[r2SCAN meta-GGA] FrAgCu2S2 in C2/m, C2/m order with 33% unlike pairs: atomic volume = 30 Å³ per atom
[r2SCAN meta-GGA] TiVCN in R3m: enthalpy of formation = -1.2 eV/atom
[HSE06 hybrid DFT] ScNb2Al4 in I4/mmm, on the lattice of LuNb2Al4: N(E) within ~0.2 eV of E_F = 0.299 states/eV per atom
[GGA-PBEsol] Hg5 S2 Te4 Zn1 in P3m1: atomic volume = 30 Å³ per atom
[r2SCAN meta-GGA] Al2 Cu1 Ir1 in Cmme, at 3 GPa: a-axis length = 5.048 angstrom, length of lattice vector b = 8.015 angstrom, unit-cell parameter c = 5.176 angstrom, mass per unit volume = 9.824 g/cm^3, avg. NN distance r_NN = 2.531 angstrom, minimum distance from Ir to its nearest neighbors = 2.545 angstrom [lab value: Al2 Cu1 Ir1 (Cmme): a = 5.065 Å (X-ray powder diffraction, on the paper's own axes)]
[r2SCAN meta-GGA] ZrCoNiZn in F222, +3% biaxial strain in the (110) plane: N(E) within ~0.2 eV of E_F = 0.551 states/eV per atom, average Fermi velocity = 3.697 10⁵ m/s, strain energy per atom = 19.61 meV atom⁻¹, average in-plane stress (σ_xx + σ_yy)/2 (tensile > 0) = 7.899 GPa
[N12] Pd1 S6 Ta2 in C2/m, +1% biaxial strain in the (100) plane: N(E) within ~0.2 eV of E_F = 0.100 states/eV per atom
[DFT-LDA] C14H12Br4 in P-1, at 1.5 GPa: harmonic average of the effective mass of holes over crystal directions = 1.448 m0
[r²SCAN+D3(BJ)] Bi3Se3O2 in I4/mmm: a-axis length = 4.016 angstrom, unit-cell parameter c = 44.76 angstrom, mass per unit volume = 8.241 g/cm^3, avg. NN distance r_NN = 2.493 angstrom, minimum distance from O to its nearest neighbors = 2.360 angstrom, longest O–X distance (X = first-shell neighbor) = 2.362 angstrom
[GGA-PBEsol] Be4 Te5 Zn1 in I-4m2: m_e* = 0.38 m0
[HSE06 hybrid DFT] AuAg in P4/nmm (remark: doubtful: it includes the strain energy of another functional's geometry): enthalpy of formation = 0.0 eV/atom [lab value: Ag0.5Au0.5 (alloy, Fm-3m): formation enthalpy -0.95 kcal/mol (solid solution)]
[PET-OMat-S (machine-learned potential)] Mg3Cd2BeSe6 in P3m1: bulk elastic modulus = 47 GPa
[GGA-PBEsol] Mn2Zr2CSi2 in I4/mmm (remark: without LO-TO splitting): top zone-centre optical mode = 680 1/cm
[PET-OMat-S (machine-learned potential)] Pb4 S1 Se1 Te2 in Imma, Imma order with 62% unlike pairs: atomic volume = 32 Å³ per atom
[GGA-PBEsol] La3AuO6 in P2/m (remark: doubtful): harmonic average of the effective mass of holes over crystal directions = 1.653 m0
[r2SCAN meta-GGA] Fe1 La2 O6 Rh1 in R-3: net magnetization = 0.5 Bohr magnetons per atom
[r2SCAN meta-GGA] Al5 As2 Sb3 in C2: Sb-site bond length averaged over the 4 nearest neighbours = 2.663 angstrom
[rVV10] C₁₀H₂₂MgN₄O₁₆P₄ in P-1: a-axis length = 7.257 angstrom, length of lattice vector b = 8.588 angstrom, unit-cell parameter c = 9.581 angstrom, mass per unit volume = 1.899 g/cm^3, avg. NN distance r_NN = 1.187 angstrom, minimum distance from O to its nearest neighbors = 0.979 angstrom
[r²SCAN+D3(BJ)] C12H16CdN2S8 in C2/m, -1.6% biaxial strain in the (010) plane: a-axis length = 16.41 angstrom, length of lattice vector b = 8.052 angstrom, unit-cell parameter c = 9.192 angstrom, mass per unit volume = 1.765 g/cm^3, avg. NN distance r_NN = 1.312 angstrom, minimum distance from N to its nearest neighbors = 1.331 angstrom
[r²SCAN+D3(BJ)] C₁₄H₁₀ in P2₁: length of lattice vector b = 5.874 angstrom, unit-cell parameter c = 9.249 angstrom, mass per unit volume = 1.310 g/cm^3, avg. NN distance r_NN = 1.137 angstrom, ∠(a, c) of the conventional cell = 97.01 deg, minimum distance from C to its nearest neighbors = 1.080 angstrom [lab value: a = 8.458, b = 6.164, c = 9.482 Å (synchrotron powder X-ray diffraction, on the paper's own axes)]
[PET-OMat-S (machine-learned potential)] C1 Si11 Sn2 in Imm2: atomic volume = 21 Å³ per atom
[GGA-PBEsol] C2 Hf1 N2 W3 in R-3m: N(E) within ~0.2 eV of E_F = 0.545 states/eV per atom, polycrystalline shear modulus in the Voigt-Reuss-Hill approximation = 74.50 GPa, Hill Young's modulus E_H = 208.3 GPa, C11 = 469.8 GPa, C12 = 241.0 GPa, C13 = 306.1 GPa
[r²SCANh] In7GaSe5S3 in P3m1, at 3 GPa: calculated direct gap E_g,dir = 1.348 eV
[r²SCAN+D3(BJ)] MoF6 in Im-3m, at 6 GPa: C11 = 161.3 GPa, C12 = 9.96 GPa, C44 = -13.87 GPa